DFT results

* Mg$_{2}$CoO$_{4}$ (Fd$\bar{3}$m), Li$_\text{Mg}$, 1 in 8: PBE (remark: doubtful) net μ$_{spin}$ per cell 0.000 Bohr magnetons, maximum local spin moment 2.964 Bohr magnetons
* (100) CoNiGeSi surface (P2$_{1}$), 9.1 Å film: WC electron work function 4.6 eV
* Li$_{2}$RhPtGa$_{4}$ (R$\bar{3}$m), neutral Rh$_\text{Li}$, 32-atom cell, from the pure elements: LDA (remark: doubtful: it includes the strain energy of another functional's geometry) E$_{f}$ -0.1 eV
* Ru2Sb2TeS (P21): PBE cell length a 6.481 Å, b lattice parameter 6.416 Å, unit cell dimension c 6.523 Å, calculated density 8.060 g/cm^3, mean NN distance 2.510 Å, lattice parameter β (conventional cell) 113.1 degrees
* Mg3Zn2O5 (R-3m), neutral O vacancy (next to 6 Mg), 40-atom cell: PBEsol average outward breathing displacement of the defect's nearest neighbours 0.016 Å, maximum host-atom displacement 0.018 Å
* (100) TaNbN$_{2}$ surface (Imm2), 4.4 Å film: PBE mean NN distance 2.109 Å, film thickness t from the outermost nuclear positions 2.827 Å, smallest interatomic separation 2.048 Å
* Sr$_{6}$GaN$_{5}$ (P6$_{3}$/mcm): HSE06 computed occupied-unoccupied gap 1.193 eV
* Pb$_{4}$SnSe$_{4}$Te (R3m): WC (remark: doubtful: it includes the strain energy of another functional's geometry) heat of formation -0.6 eV/atom
* ZrTa$_{2}$C$_{3}$ (C2/m): PBE average DOS within approximately ±0.4 eV of the Fermi level 0.293 states/eV per atom
* (010) TiNbGe$_{2}$ surface (Cmmm), 7.0 Å film: PBEsol mean NN distance 2.610 Å, film thickness t from the outermost nuclear positions 4.737 Å, smallest interatomic separation 2.595 Å
* (100) NbWMo surface (Fmm2), 4.8 Å film: PBEsol mean NN distance 2.532 Å, film thickness t from the outermost nuclear positions 3.030 Å, smallest interatomic separation 2.489 Å
* TlIn$_{2}$I$_{3}$, two-dimensional (2D) nanosheet: PBEsol (remark: doubtful: it includes the strain energy of another functional's geometry) heat of formation -0.5 eV/atom
* (001) Au surface (Im$\bar{3}$m), 11.6 Å film: r2SCAN average DOS within approximately ±0.2 eV of the Fermi level 0.271 states/eV per atom
* Al$_{3}$GaP$_{4}$ (P$\bar{4}$3m): revPBE (remark: doubtful: it includes the strain energy of another functional's geometry) heat of formation -0.6 eV/atom
* (11$\bar{2}$0) 2H delafossite CuInO$_{2}$ surface, 5.0 Å film: PBE ionization energy 4.7 eV
* GeSiO$_{4}$ (P2$_{1}$): HSE06@PBE computed smallest direct gap 5.892 eV
* rock-salt LiCl: PBE0 computed widest gap in the density of states around E$_{F}$ 8.585 eV, computed occupied-unoccupied gap 8.585 eV [measured: optical gap = 8.6 eV (lowest absorption peak)]
* La9Pd2Pt4 (P1): PBE (remark: doubtful: it includes the strain energy of another functional's geometry) heat of formation -0.8 eV/atom
* IrO2 (P42/mnm), neutral H interstitial, 24-atom cell, Ir-rich: PBEsol E$_{f}$ 0.1 eV
* (010) La$_{2}$CdSi surface (Amm2), 4.5 Å film: LDA average DOS within approximately ±0.2 eV of the Fermi level 1.170 states/eV per atom
* Sb$_{2}$Se$_{3}$, two-dimensional (2D) nanosheet: PBEsol computed widest gap in the density of states around E$_{F}$ 0.490 eV, computed occupied-unoccupied gap 0.490 eV
* (111) Ba surface (Fm$\bar{3}$m), 7.1 Å film: PBEsol average DOS within approximately ±0.2 eV of the Fermi level 1.987 states/eV per atom
* Al$_{2}$S$_{3}$ (R$\bar{3}$c), neutral S$_\text{Al}$, 30-atom cell: r²SCAN0 computed occupied-unoccupied gap 2.014 eV, net μ$_{spin}$ per cell 1 Bohr magnetons, maximum local spin moment 0.326 Bohr magnetons
* Al3BP4, sheet: PBEsol (remark: doubtful: the cell and its end members may not have kept one structure) mixing energy relative to isostructural BP and AlP sheets 133.5 meV/atom